Simulation summary

KSnH [P21/m] | vdW-DF-C09 | ΔE<sub>f</sub>: -0.31 eV atom⁻¹
Cu2CoHfSe4 [I-42m] | SCAN+rVV10 (remark: doubtful: it includes the strain energy of another functional's geometry) | ΔE<sub>f</sub>: -0.55 eV atom⁻¹
IrPtCu<sub>6</sub> [P4/mmm] | HSE06 (remark: doubtful: it includes the strain energy of another functional's geometry) | ΔE<sub>f</sub>: 0.00 eV atom⁻¹
ordered LaAgSb<sub>0.5</sub>P<sub>0.5</sub> [P-6m2] | TM (remark: doubtful: it includes the strain energy of another functional's geometry) | ΔE<sub>f</sub>: -0.77 eV atom⁻¹
SrO [P63/mmc], started as wurtzite | PBEsol | ΔE<sub>f</sub>: -2.74 eV atom⁻¹; vs measured: SrO (Fm-3m): formation enthalpy = -592 kJ/mol (298 K, Kubaschewski thermochemical tables)
Ga<sub>4</sub>Al<sub>2</sub>PSb<sub>5</sub> [P3m1] | SCAN | ΔE<sub>f</sub>: -0.18 eV atom⁻¹
K<sub>2</sub>LiSb [F-43m] | PBEsol | ΔE<sub>f</sub>: -0.40 eV atom⁻¹
In3GaB2As6 [P3m1] | PBEsol | ΔE<sub>f</sub>: 0.12 eV atom⁻¹
Ga<sub>3</sub>SbNAs<sub>3</sub> [Pmm2] | r2SCAN | ΔE<sub>f</sub>: 0.02 eV atom⁻¹
TaRh [P21/m] | r2SCAN | ΔE<sub>f</sub>: -0.50 eV atom⁻¹
Na<sub>2</sub>HgSnCl<sub>6</sub> [R3] | optB88-vdW (remark: doubtful: it includes the strain energy of another functional's geometry) | ΔE<sub>f</sub>: -1.40 eV atom⁻¹
Mg<sub>2</sub>Sn<sub>4</sub>Bi<sub>3</sub>As [Cm] | PBEsol | ΔE<sub>f</sub>: -0.06 eV atom⁻¹
ordered Hf<sub>5</sub>Zn<sub>0.5</sub>Cd<sub>0.5</sub> [I4/mmm] | PBEsol | ΔE<sub>f</sub>: -0.02 eV atom⁻¹
Cs<sub>2</sub>HfBr<sub>2</sub>I<sub>4</sub> [C2/m] | r2SCAN | ΔE<sub>f</sub>: -1.76 eV atom⁻¹
Ru<sub>2</sub>RhAl<sub>3</sub> [Cmmm] | optB88-vdW | ΔE<sub>f</sub>: -0.78 eV atom⁻¹
Pd<sub>2</sub>CuAl<sub>3</sub> [P4/mmm] | r2SCAN | ΔE<sub>f</sub>: -0.69 eV atom⁻¹
W<sub>5</sub>Cu [P4/mmm] | r²SCAN+SOC | ΔE<sub>f</sub>: 0.22 eV atom⁻¹
Mo2IrRh [P4/mmm] | optB88-vdW | ΔE<sub>f</sub>: -0.26 eV atom⁻¹
Sc<sub>3</sub>ZnO [Pm-3m] | LDA | ΔE<sub>f</sub>: -1.63 eV atom⁻¹
PbSi<sub>3</sub>Ge<sub>4</sub> [R3m] | optB88-vdW (remark: doubtful: it includes the strain energy of another functional's geometry) | ΔE<sub>f</sub>: 0.18 eV atom⁻¹
Hf3TaC2N2 [Cmmm] | PET-OMat-S (machine-learned potential) | ΔE<sub>f</sub>: -1.29 eV atom⁻¹
TaAsP [P4/nmm] | OFR2 (remark: doubtful: it includes the strain energy of another functional's geometry) | ΔE<sub>f</sub>: -0.45 eV atom⁻¹
Hf4C2SbP [P-6m2] | r²SCAN+rVV10 | ΔE<sub>f</sub>: -1.08 eV atom⁻¹
CaMgZn [I4mm] | LDA | ΔE<sub>f</sub>: -0.15 eV atom⁻¹
Zr3VRu4 [Im-3m] | r2SCAN | ΔE<sub>f</sub>: -0.55 eV atom⁻¹
TaMo<sub>2</sub>Pt [Ama2] | HSE06 (remark: doubtful: it includes the strain energy of another functional's geometry) | ΔE<sub>f</sub>: -0.26 eV atom⁻¹
Nb<sub>8</sub>Ga [Fmmm] | HSE06 | ΔE<sub>f</sub>: -0.07 eV atom⁻¹
Ca<sub>5</sub>MgSe<sub>6</sub> [Cm] | r²SCAN+rVV10 (remark: doubtful: it includes the strain energy of another functional's geometry) | ΔE<sub>f</sub>: -1.88 eV atom⁻¹
ordered Mg<sub>0.25</sub>Hg<sub>0.75</sub>S<sub>0.25</sub>Te<sub>0.75</sub> [Amm2] | PBEsol | ΔE<sub>f</sub>: -0.30 eV atom⁻¹
ordered Mg<sub>0.5</sub>Zn<sub>0.5</sub>Hf<sub>0.5</sub>Ti<sub>0.5</sub>N<sub>2</sub> [P2/m] | PET-OMat-S (machine-learned potential) | ΔE<sub>f</sub>: -1.15 eV atom⁻¹
Sr2GeO4 [I4/mmm] | MACE-MPA-0 (machine-learned potential) | ΔE<sub>f</sub>: -2.58 eV atom⁻¹
Ti3Rh3Ni2B [P-62m] | MACE-MPA-0 (machine-learned potential) | ΔE<sub>f</sub>: -0.67 eV atom⁻¹